ZnSnPAs in I2_12_12_1, ε_biax = -2% in the (001) plane by DFT (PBE) => volume per atom 24.2 Å^3/atom
NbReS4 in P-6m2 by PBE+D3(BJ) => volume per atom 17.7 Å^3/atom
pyrochlore Pb2Nb2O7, ε_biax = -1.6% in the (001) plane by PET-OMAD-S (machine-learned potential) => volume per atom 13.7 Å^3/atom
Na6SbBi in P-6m2, uniaxially strained by +0.5% along [1-100] by DFT (PBE) => volume per atom 30.8 Å^3/atom
InGa2PAs2 in P3m1, -2.4% uniaxial strain along [1-100] by DFT (PBE) => volume per atom 24.3 Å^3/atom
Mg2LaNi9 in R-3m, ε_biax = +1% in the (0001) plane by DFT (PBEsol) => volume per atom 13.3 Å^3/atom
LaLuO3 in P21/m by PBEsol+D3(BJ) => volume per atom 13.9 Å^3/atom
Cd3Se2Te in Cmc2_1, ε_biax = +2% in the (010) plane by bond-order (force field) => volume per atom 30.3 Å^3/atom
ordered In0.75Ga0.25 in Fm-3m by DFT (PBEsol) => volume per atom 23.9 Å^3/atom
RuRhCo8 in P3m1, uniaxially strained by -2% along [11-20] by MACE-MPA-0 (machine-learned potential) => volume per atom 11.6 Å^3/atom
HgZn5S4Se2 in Cm, ε_biax = +1% in the (001) plane by r2SCAN meta-GGA => volume per atom 21.8 Å^3/atom
HfMoCN in Pm by PET-OMat-S (machine-learned potential) => volume per atom 11.9 Å^3/atom
Re3MoO12 in Im-3m by DFT (PBE) => volume per atom 13.7 Å^3/atom
Na2SiO3 in Cmc2_1 by DFT (PBEsol) => volume per atom 12.9 Å^3/atom; vs experiment: volume = 12.58 Å³/atom (diffraction)
rhombohedral Sb in R-3m by PBEsol+D3(BJ) => volume per atom 28.2 Å^3/atom; vs experiment: volume = 29.96 Å³/atom (4 K, diffraction)
SnCuO2 in P4mm by rVV10 => volume per atom 15.8 Å^3/atom
zinc-blende InN, uniaxially strained by -1% along [111] by PET-OMat-S (machine-learned potential) => volume per atom 16.0 Å^3/atom; vs experiment: unstrained InN (P63mc): volume = 15.39 Å³/atom (diffraction)
Mg2PCl in P-4m2 by PET-OMat-S (machine-learned potential) => volume per atom 28.1 Å^3/atom
antiperovskite La3InN in Pm-3m by DFT (PBEsol) => volume per atom 26.4 Å^3/atom; vs experiment: volume = 26.96 Å³/atom (diffraction)
high-temperature clinoenstatite (MgSiO3), uniaxially strained by +0.5% along [100] by DFT (PBE) => volume per atom 11.2 Å^3/atom; vs experiment: unstrained MgSiO3 (Pbca): volume = 10.39 Å³/atom (diffraction)
CdSnS2 in P-6m2 by rev-vdW-DF2 => volume per atom 30.5 Å^3/atom
open-framework Si (Si24), uniaxially strained by -2.4% along [010] by SCC-DFTB (tight binding) => volume per atom 21.7 Å^3/atom; vs experiment: unstrained Si (Fd-3m): volume = 20.02 Å³/atom (298 K, diffraction)
Zn3InGaO6 in R3m, at 10 GPa by SevenNet-l3i5 (machine-learned potential) => volume per atom 11.6 Å^3/atom
CoPdNi2Si8 in Cm, ε_biax = -1.6% in the (001) plane by MACE-MPA-0 (machine-learned potential) => volume per atom 13.8 Å^3/atom
HfSiO4 in I-4m2 by r2SCAN meta-GGA => volume per atom 11.2 Å^3/atom; vs experiment: HfSiO4 (I41/amd): volume = 10.73 Å³/atom (diffraction)
HfNb3Se8 in Cmmm by MACE-MPA-0 (machine-learned potential) => volume per atom 24.5 Å^3/atom
LaYO3 in P3m1, uniaxially strained by -2% along [0001] by DFT (PBEsol) => volume per atom 14.5 Å^3/atom
PdNi5 in P-6m2 by EAM (force field) => volume per atom 11.8 Å^3/atom
In2NP in R3m, -1% biaxial strain in the (0001) plane by DFT (PBE) => volume per atom 20.7 Å^3/atom
NaCa2LaTi4O12 in P-42m, ε_biax = +0.8% in the (100) plane by MACE-MPA-0 (machine-learned potential) => volume per atom 11.8 Å^3/atom
rutile TaO2 in P42/mnm, at 6 GPa by revTPSS => volume per atom 11.6 Å^3/atom; vs experiment: TaO2 (I41/a) at ambient pressure: volume = 11.31 Å³/atom (diffraction)
B2 RhAl, at 7.5 GPa by DFT (PBEsol) => volume per atom 12.7 Å^3/atom